Calculated properties

Formula  Symmetry  Case  measured  Method  Remark  Result
KBrF2  R-3m  -  -  vdW-DF-cx  -  electron band mass 1.20 m_0
Sr2CoGe  R3m  -  -  DFT-PBEsol  doubtful: differences from other cells or methods may come from unequal k-meshes, smearings or other settings  K0 27 GPa
Hf3ScBi2  P-4m2, tetragonal  -  -  GAM  -  ΔHf 0.16 eV/atom
Si7C  Pmm2  -  -  MS0  -  calculated lowest direct band-gap energy E_dir 0.195 eV
FeRhPdMn  I-4m2, tetragonal  -  -  PET-OMat-S (machine-learned potential)  doubtful: it relaxed to a cell whose proportions differ from the given one's by over 8%  volume 14.3 Å³/atom
Nb4W2Si3Ge  Immm  -  -  PET-MAD-S 1.6 (machine-learned potential)  -  ΔHf -0.46 eV/atom
magnesium sulphide  P63mc, hexagonal  started as P63mc  MgS (Fm-3m): refractive index 2.268 (at 589 nm, 298 K); MgS (rock salt, Fm-3m): electronic permittivity 5.1  DFT-PBEsol  -  lowest optical phonon frequency at Γ (imaginary shown as negative) 59.35 1/cm; orientationally averaged electronic relative permittivity εr,∞ 4.117; mean long-wavelength refractive index 2.029; optical birefringence (extraordinary minus ordinary) 0.013
TlCrF6  R-3, rhombohedral  -  -  DFT-PBEsol  -  ΔHf -2.20 eV/atom
BiSb3As4Te4  Cm  on the lattice of BiSb3As4Se4  -  HSE06+D3(BJ)  -  calculated band gap 0.00 eV
zirconium monosulfide  P4/nmm, tetragonal  -2% uniaxial strain along [100]  -  DFT-PBEsol  -  near-Fermi-level density of states (DOS, window half-width ≈ 0.2 eV) 0.654 states/eV per atom; mean magnitude of the group velocity on the Fermi surface 4.967 10⁵ m/s; ΔE vs. the undeformed cell 1.785 meV atom⁻¹; uniaxial stress (tension positive) -1.857 GPa
Si6H16O4P2  P-1, triclinic  -  -  rVV10  -  volume 13.0 Å³/atom
B4As3N  P-43m  -  -  SCAN+rVV10  -  volume 11.4 Å³/atom
Ge2ZrF8  C2/m  +0.5% uniaxial strain along [010]  -  r2SCAN+rVV10  -  unit-cell edge length a 9.179 Å; unit-cell edge length b 7.285 Å; c 5.054 Å; density 3.944 g cm⁻³; avg. NN distance rNN 1.962 Å; d_min(Zr–first shell) 2.017 Å
Ba6Zn2CdIn3  Immm, orthorhombic  -  -  DFT-r2SCAN  -  density 5.249 g cm⁻³; avg. NN distance rNN 3.625 Å; avg. NN distance at the Cd site (8 neighbors) 3.679 Å
Rh3Co2  Cmmm  -  -  AM05  doubtful: it includes the strain energy of another functional's geometry  ΔHf 0.09 eV/atom
Ti4P5  I4/m, tetragonal  -  -  PET-OMAD-S (machine-learned potential)  -  lowest optical phonon frequency at Γ (imaginary shown as negative) 121.8 1/cm
C2H12F6N6Ti  C2/m, monoclinic  -  -  rVV10  -  ΔHf -1.18 eV/atom
Ir3Ni3Ge2Si2  Cm  -  -  DFT-PBEsol  -  volume 13.8 Å³/atom
TiCo7  P-6m2, hexagonal  +1.5% biaxial strain in the (0001) plane  -  v2-sregTM  doubtful  calculated band gap 0.00 eV
CoTeBr  P21/m, monoclinic  -  -  rev-vdW-DF2  doubtful  harmonic mean of the directional hole effective masses 1.243 m_0
LaCe2Fe3Ge9  Fmm2, orthorhombic  +1.5% biaxial strain in the (001) plane  -  PET-OMat-S (machine-learned potential)  -  volume 18.9 Å³/atom
Mg2La2Sb2As  I4/mmm, tetragonal  -  -  MACE-MPA-0 (machine-learned potential)  -  ΔHf -0.81 eV/atom
Pb2CuWO6  Fm-3m  -  -  CHGNet 0.3.0 (machine-learned potential)  -  lowest optical phonon frequency at Γ (imaginary shown as negative) -201.2 1/cm
Rh5RuAl6  Cmmm  -  -  PET-OMat-S (machine-learned potential)  -  ΔHf -1.05 eV/atom
Cd6S5Te  R3  -0.5% uniaxial strain along [1-100]  -  DFT-HSE06  -  volume 27.0 Å³/atom
Ca3RhCu  P21/m, monoclinic  +0.8% biaxial strain in the (100) plane  -  DFT-r2SCAN  doubtful  near-Fermi-level density of states (DOS, window half-width ≈ 0.2 eV) 0.348 states/eV per atom
alpha-diplatinum silicide  -  +1% uniaxial strain along [110]  unstrained Pt2Si (I4/mmm): volume 15.49 Å³/atom (diffraction)  rMS-RPBEl  -  volume 15.4 Å³/atom
TlAlPo2  I4/mcm, tetragonal  -  -  DFT-PBEsol  without LO-TO splitting  highest phonon wavenumber at q = 0 (without LO–TO splitting) 293 1/cm
TiReS4  P-3m1  at 4 GPa  -  rev-vdW-DF2  -  net spin moment 0.07 μB/atom
Bi2S2Se  R-3m, rhombohedral  -  -  r2SCAN+D3(BJ)  -  calculated lowest direct band-gap energy E_dir 1.081 eV
Cd5Zn2S6Se  R3m, rhombohedral  -3% uniaxial strain along [0001], other dimensions held  -  DFT-r2SCAN  -  avg. NN distance rNN 2.437 Å; d_min(Zn–first shell) 2.296 Å; d_max from Zn to its first coordination shell 2.464 Å
Mn2GeBr6  P-31m, trigonal  -  -  rev-vdW-DF2  -  density 4.455 g cm⁻³; avg. NN distance rNN 2.702 Å; unit-cell edge length a 6.763 Å; c 6.228 Å; avg. NN distance at the Br site (3 neighbors) 2.728 Å